Computed values

LiMnSi2O6 (space group C2/c)
functional: r²SCAN+U+rVV10
calculated E_g^dir: 1.89 eV

I2O5 (space group Fdd2)
functional: HSE
calculated E_g^dir: 3.94 eV
calculated band-gap energy (incl. SOC): 3.56 eV

ZrVF6 (space group #148)
functional: r²SCAN+rVV10
calculated E_g^dir: 1.80 eV

NaGeCl3 (space group #198)
functional: HSE
calculated E_g^dir: 4.68 eV

TlHg5Br11 (space group #12)
functional: HSE
calculated E_g^dir: 3.44 eV

β-BiI (space group C2/m)
functional: HSE
calculated E_g^dir: 1.25 eV
calculated band-gap energy (incl. SOC): 0.00 eV
lab value: band gap = 0.12 eV (at 316 K, by angle-resolved photoemission, on a single crystal)

BaMn2As2 (space group #139)
functional: r²SCAN+rVV10
calculated E_g^dir: 0.73 eV

PtSiS (space group #198)
functional: HSE
calculated E_g^dir: 2.21 eV